First-principles data

When Pd3Sn (Pm-3m) is measured, the volume is 15.61 Å³/atom (diffraction). PBEsol predicts that intermetallic Pd<sub>3</sub>Sn [#59] has a V/N of 15.7 A^3/atom.
HSE06 predicts that ζ′-Au<sub>5</sub>Sn has an electronic DOS in a window of about ±0.4 eV centered on the Fermi energy of 0.236 states/eV per atom.
WC predicts that the cobalt aluminum germanide Co<sub>6</sub>Al<sub>5</sub>Ge [#65] has an electronic DOS in a window of about ±0.4 eV centered on the Fermi energy of 0.542 states/eV per atom, a spin polarization P close to the Fermi level of 21.40 % and a maximum atom-resolved spin moment of 0.293 μ_B.
EAM (force field) gives W2Pt2AlCu [P21/m] (2 + 2 superlattice) a compression modulus of 138 GPa.
HSE06 predicts that wurtzite-derived Zn<sub>2</sub>PN<sub>3</sub> has an electron effective mass of 0.34 m₀.
r2SCAN predicts that intermetallic TiNb<sub>4</sub>In [#38] has an electronic DOS in a window of about ±0.4 eV centered on the Fermi energy of 1.063 states/eV per atom.
r2SCAN predicts that HfTiGe [P4/mbm] (1 + 1 superlattice) has a crystal density of 9.335 g/cm^3, an average nearest-neighbour interatomic distance of 2.661 Å, an a-axis length of 6.405 Å, a lattice parameter c of 5.186 Å, an average nearest-neighbor distance around Hf (CN = 15) of 3.124 Å and an average nearest-neighbor distance around Ti (CN = 15) of 3.115 Å.
MS1 predicts that scandium(III) telluride (Sc<sub>2</sub>Te<sub>3</sub>) [#109] has a formation enthalpy of -0.99 eV per atom.